DFT results

Calculations on CuMnO2 (space group P-1) (-1.2% biaxial strain in the (100) plane) with PBEsol (remark: doubtful) yield a hole effective mass (harmonic mean over directions) of 2.206 m₀. With PBEsol, we obtain for tetragonal SnGe₅N₈ (space group I4̄) a static dielectric constant κ of 14.0. Calculations on wurtzite SiGe (space group P6₃mc) with PBEsol yield a compression modulus of 82 GPa. Calculations on MgCdHg2Te4 (space group Pmm2) with PET-MAD-S 1.6 (machine-learned potential) yield a compression modulus of 39 GPa. With PBE+D3(BJ), we obtain for zinc-blende AlAs (space group F-43m) (-0.75% biaxial strain in the (001) plane) a mean atomic volume of 22.6 A^3/atom. In the lab, unstrained AlAs (F-43m) shows a volume of 22.67 Å³/atom (diffraction). With PET-MAD-S 1.6 (machine-learned potential), we obtain for cubic NaAg₃I₄ (space group P4̄3m) a mean atomic volume of 37.4 A^3/atom. With r2SCAN, we obtain for Ag3Cu3Sn2 (space group Pmm2) (-2% biaxial strain in the (001) plane) an a of 4.422 Å, a b-axis lattice constant of 5.771 Å, a cell parameter along the c axis of 5.140 Å, a theoretical density of 9.517 g/cm^3, a mean distance to the closest neighbouring atom of 2.743 Å and a distance from tin to the closest atom in its first coordination shell of 2.745 Å. With PET-MAD-S 1.6 (machine-learned potential), we obtain for HfWO4 (space group Pc) a mean atomic volume of 10.9 A^3/atom. Calculations on Ti2Ga (space group P63/mmc) (at 7.5 GPa) with PBEsol yield a density of states within about 0.2 eV of the Fermi energy of 1.087 states/eV per atom. With PBE, we obtain for Fe7W (space group Im-3m) (remark: doubtful: it includes the strain energy of another functional's geometry) a formation energy of 0.05 eV per atom. With PBEsol+SOC, we obtain for tetragonal LaOF (space group P4/nmm) (remark: doubtful: the cell is unstable against strain in DFT) a C11 of 140.9 GPa, a C12 of 23.75 GPa, a C13 of 71.39 GPa, a C33 of 176.1 GPa and a C44 of -8.44 GPa. Calculations on monoclinic Sr (space group C2/m) with rev-vdW-DF2 (remark: doubtful: differences from other cells or methods may come from unequal k-meshes, smearings or other settings) yield a compression modulus of 12 GPa. Experimentally, Sr (Fm-3m) has a bulk modulus of 11.6 GPa (300 K).